Computed values

Mg2CaSb2 (P-3m1) / PET-OMat-S (machine-learned potential) / average lattice thermal conductivity at 300 K: 4.291 W/m·K / in-plane (⊥ c) lattice thermal conductivity at 300 K: 4.404 W/m·K / lattice contribution to the c-axis thermal conductivity at 300 K: 4.065 W/m·K / average lattice thermal conductivity of the isotopically pure crystal at 300 K: 4.333 W/m·K [experiment: thermal conductivity = 4.55 W/(m K) (polycrystal, 295 K, laser flash)]
HfGa2CdO6 (P-3m1) / rVV10 / elastic tensor component C33: 245.7 GPa / elastic tensor component C44: 62.36 GPa / VRH Poisson's ratio: 0.352